{"formula": "TaNb2C3", "sg": "Immm", "xc": "rev-vdW-DF2", "mean atomic volume [Å^3/atom]": 11.2}
{"formula": "Ti3MoN2", "sg": "C2221", "xc": "PET-OMat-S (machine-learned potential)", "highest Γ-point phonon frequency of the simulation cell [1/cm]": 627.1, "energy difference ΔE with respect to the Imm2 ordered configuration [meV per atom]": -5.947}
{"formula": "GeO6Si2", "sg": "No. 21", "case": "ε_biax = +2.25% in the (001) plane", "xc": "HSE06@PBE", "computed E_gap [eV]": 6.30}
{"formula": "Ag2NiSn", "sg": "No. 31", "case": "ε_biax = -0.8% in the (010) plane", "xc": "PBE", "DOS near E_F (about ±0.2 eV) [states/eV per atom]": 0.472}
{"formula": "Cu2Ge2Y", "sg": "No. 139", "xc": "PBEsol", "formation enthalpy [eV per atom]": -0.56}
{"formula": "InSe", "case": "sheet", "xc": "GLLB-SC", "computed min. direct gap [eV]": 2.960}
{"formula": "InTe", "sg": "P-6m2", "xc": "PBEsol+D3(BJ)", "formation enthalpy [eV per atom]": -0.21, "experimental value": "InTe (I4/mcm): formation enthalpy = -71.2 kJ/mol (298.15 K, direct synthesis in a calorimetric bomb)"}
{"formula": "PtRu3Si5V", "sg": "No. 99", "xc": "optB86b-vdW", "remark": "doubtful: it includes the strain energy of another functional's geometry", "formation enthalpy [eV per atom]": -0.43}
{"formula": "BaO4RhSr", "sg": "No. 107", "xc": "MACE-MPA-0 (machine-learned potential)", "mean atomic volume [Å^3/atom]": 15.1}
{"formula": "BaFe2S4", "sg": "No. 87", "xc": "AM05", "remark": "doubtful: the average over energy may be far from the value at the Fermi level itself, and can even change the other way", "DOS near E_F (about ±0.2 eV) [states/eV per atom]": 0.676}
{"formula": "tantalum nitride", "sg": "No. 194", "xc": "r2SCAN", "remark": "without LO-TO splitting", "highest-frequency Γ mode without LO–TO splitting [1/cm]": 681}
{"formula": "AlGaN2", "sg": "P3m1", "xc": "HSE06", "computed min. direct gap [eV]": 4.085}
{"formula": "Cr3N8Nb2Zr3", "sg": "No. 6", "xc": "HSE06", "computed E_gap [eV]": 0.00}
{"formula": "N2ScY", "sg": "No. 123", "case": "constrained to the ScInN2 lattice", "xc": "LDA", "remark": "doubtful", "DOS near E_F (about ±0.2 eV) [states/eV per atom]": 0.036}
{"formula": "Ag2CoSn", "sg": "No. 6", "xc": "MACE-MPA-0 (machine-learned potential)", "bulk elastic modulus [GPa]": 77}
{"formula": "MoPtNiAl3", "sg": "Amm2", "case": "on the lattice of CoPtNiAl3", "xc": "r2SCAN", "DOS near E_F (about ±0.2 eV) [states/eV per atom]": 0.572}